DFT results

At the MACE-MPA-0 (machine-learned potential) level, Pb2ScTaO6 [P4/mmm] shows a softest optical mode frequency at q = 0 (negative if unstable) of -142.1 cm^-1.
According to SevenNet-l3i5 (machine-learned potential), tetragonal LaYAl2O6 [I-42m] (+0.5% [001] uniaxial strain) has an E(ε) − E(0) of 0.204 meV atom⁻¹ and an applied uniaxial stress (σ > 0 for tension) of 1.220 GPa.
At the rev-vdW-DF2 level, trigonal W3MoSe5Te3 [P3m1] shows an E_form of -0.35 eV per atom.
According to MS2, tetragonal ScGaAlN3 [I4mm] (biaxially strained by -1% in the (001) plane) (remark: doubtful) has a m_e* of 0.30 m0.
According to PBE0@PBE, MgGeO3 ilmenite (external pressure of 1.5 GPa) has a computed E_gap of 6.58 eV. As measured, MgGeO3 (Pbca) at ambient pressure has an optical gap of 5.68 eV (polycrystal, 295 K, diffuse reflectance).
At the PBEsol0 level, 10H-ZnS (external pressure of 3 GPa) shows a computed E_gap of 3.98 eV. Measurements on ZnS (phase not stated) at ambient pressure find a band gap of 3.6 eV (bulk).
At the GFN1-xTB (tight binding) level, wurtzite GaP (biaxially strained by -1% in the (0001) plane) shows an average volume per atom of 22.2 Å³ per atom. Experimentally, unstrained GaP (F-43m) has a volume of 20.24 Å³/atom (diffraction).
According to r2SCAN meta-GGA, orthorhombic Fe2OSe [Cmmm] has a density of states N(E) averaged over approximately E_F ± 0.4 eV of 0.365 states/eV per atom and a maximum local spin moment of 2.945 μB.
At the PBE+D3(BJ) level, monoclinic ordered Ga1.5Al0.5O3 [Cm] shows a directional harmonic mean hole mass ⟨1/m_h*⟩⁻¹ of 4.231 m0.
At the HSE06+D3(BJ) level, a sheet of BiTeCl (+1.6% uniaxial strain along a shortest lattice vector) shows a computed minimum vertical band gap of 2.431 eV.
At the PBE+D3(BJ) level, trigonal Mo4S5SeTe2 [P3m1] (external pressure of 4 GPa) shows a computed E_gap of 0.00 eV.
According to DFT-LDA, Pb3ZrTi2O9 [Pmm2] (+1% biaxial strain in the (001) plane, other dimensions held) has a computed minimum vertical band gap of 2.269 eV.
According to RPBE, hexagonal Zr6VTe2 [P-62m] has an E_form of -0.41 eV per atom.
According to GGA-PBE, monoclinic GaAlO3 [P21] has an average volume per atom of 14.1 Å³ per atom.
According to GGA-PBEsol, MgCdTe2 [P3m1] has a K_0 of 40 GPa.
According to r2SCAN meta-GGA, monoclinic GeC2O6 [C2] has a m_e* of 0.76 m0.
At the DFT-LDA level, rhombohedral SnBiSbTe4 [R3m] shows an average volume per atom of 31.7 Å³ per atom.
According to GGA-PBEsol, trigonal ScMn2Sb2 [P-3m1] (biaxially strained by -2.4% in the (0001) plane) has a density of states N(E) averaged over approximately E_F ± 0.2 eV of 0.884 states/eV per atom, a maximum local spin moment of 3.227 μB, an E(ε) − E(0) of 7.348 meV atom⁻¹ and an average in-plane stress (tensile positive) of -1.633 GPa.
At the DFT-LDA level, monoclinic MoPtS3Se [Pm] shows a density of states N(E) averaged over approximately E_F ± 0.2 eV of 0.562 states/eV per atom.
According to GGA-PBE, cubic V3PbC [Pm-3m] has a unit cell dimension a of 4.106 angstrom.
At the WC+SOC level, C15 HfV2 shows a density of states N(E) averaged over approximately E_F ± 0.2 eV of 1.959 states/eV per atom.
According to LAK, TaSi [Cmmm] has a density of states N(E) averaged over approximately E_F ± 0.2 eV of 0.378 states/eV per atom and an average Fermi velocity of 8.883 10⁵ m/s.
According to PBE+D3(BJ), tetragonal LiOH [P4/nmm] (+2% biaxial strain parallel to (001), zero out-of-plane strain) has a softest optical mode frequency at q = 0 (negative if unstable) of 286.6 cm^-1, a direction-averaged optical dielectric constant of 2.343, a n_avg (long-wavelength limit, mean over directions) of 1.531 and a linear birefringence (e-ray index minus o-ray index) of -0.041. In experiments on unstrained LiOH (P4/nmm), the refractive index is 1.46 (at 589 nm).
At the r2SCAN meta-GGA level, monoclinic PbSn9 [C2] shows an E_form of 0.12 eV per atom.
According to GFN1-xTB (tight binding), rhombohedral ordered Ge0.75Si0.25 [R3m] (remark: doubtful: the gap is so narrow that the bands may be inverted) has a directional harmonic mean hole mass ⟨1/m_h*⟩⁻¹ of 0.106 m0.
At the GGA-PBE level, a two-dimensional crystal of GeBiSbTe4 shows a computed minimum vertical band gap of 0.570 eV.
At the MACE-MPA-0 (machine-learned potential) level, orthorhombic NaLi2S3 [Amm2] shows an E_form of -0.86 eV per atom.
According to SevenNet-0+D3(BJ) (machine-learned potential), rhombohedral Lu4Ti3O12 [R-3] (biaxially strained by -3% in the (0001) plane) has an average volume per atom of 10.8 Å³ per atom.
According to DFT-LDA, tetragonal ordered HgS0.6Se0.4 [I-4m2] has an average volume per atom of 26.1 Å³ per atom.
According to MACE-MPA-0 (machine-learned potential), tetragonal HfZrSn2O8 [P-4m2] has a softest optical mode frequency at q = 0 (negative if unstable) of 35.33 cm^-1.
According to GGA-PBE, orthorhombic Fe4Zr2Ge5 [Ibam] has an average volume per atom of 15.0 Å³ per atom.
At the GGA-PBE level, MoPt2 [Immm] (-1.2% biaxial strain in the (001) plane) shows a longest Pt–X distance (X = first-shell neighbor) of 2.842 angstrom and a relative change in the (001) interplanar spacing of 0.863 %.